Computed values

Al1 La1 O6 Sr1 Ti1 (space group I-4) / r2SCAN / V/N 11.4 Å3/atom
BaRuGeO (space group P4/nmm) / r2SCAN+rVV10 / ρ 7.15 g/cm^3 / energy relative to competing phases 73 meV atom⁻¹ / cohesive energy of the solid 5.44 eV/atom / DOS(EF) 0.21 per eV per atom
Cs2 Cu1 Sb1 Se4 (space group Fddd) / r2SCAN+rVV10 / modulus of elasticity in shear 6 GPa / tensile modulus 17 GPa
Na5SiP3 (space group P21/c) / r2SCAN / magnetic moment 0.00 Bohr magnetons per atom
Pd1 Re3 Ti3 W3(0 0 1) surface (space group P4/mmm) / r2SCAN / γ_surf 3.05 J m-2
As1 Se1 Zr2 (space group P6_3/mmc) / r2SCAN / V/N 20.7 Å3/atom
Cu2 Se3 Si1(1 1 -1) surface (space group Cc) / r2SCAN / γ_surf 0.34 J m-2
orthorhombic Bi2SiO5 (space group Cmc2_1), ion: O, by: vacancy, directions: 1 / r2SCAN (on a learned potential's structures, which DFT didn't relax again where its forces were small, with any size correction from that potential's own relaxations) (remark: here with no correction for the supercell's size) / V_O hopping barrier E_mig for the easiest percolating pathway 0.59 eV
corundum-type In2O3 (space group R-3c) / HSE06 / calculated band gap Eg 2.74 eV; vs expt.: optical gap 3.7 eV (corundum (α))
N31 Ti24 (space group Cmmm) / r2SCAN / modulus of elasticity in shear 88 GPa / tensile modulus 224 GPa
RhGe (space group Pm-3m) / r2SCAN / ρ 10.27 g/cm^3 / cohesive energy of the solid 4.91 eV/atom / DOS(EF) 0.949 per eV per atom; vs expt.: RhGe (Pnma): density 9.7 g/cm³ (calculated from X-ray cell)
F12 Sn3 Ti1 (space group P-1) / HSE06 / calculated band gap Eg 4.12 eV
As3 La1 Zn3 (space group C2/m) / r2SCAN / V/N 22.3 Å3/atom; vs expt.: As3 La1 Zn3 (Pnma): volume 21.41 Å³/atom (296 K, diffraction)
L12 Ni3Al(1 1 1) surface, slab: large / RPBE / Ead of O using RPBE -0.06 eV
BaHf6N9 (space group R-3) / r2SCAN / magnetic moment 0.00 Bohr magnetons per atom
Cd3 Cl1 H1 Hg2 O5 (space group C2/m) / r2SCAN+rVV10 / V/N 15.2 Å3/atom